Computed values

La2Sc3GaN6 (#6) / PBEsol / volume 13 Å³ per atom
half-Heusler MgCuSb / PET-OMat-S (machine-learned potential) / volume 20 Å³ per atom [measured: volume = 19.55 Å³/atom (diffraction)]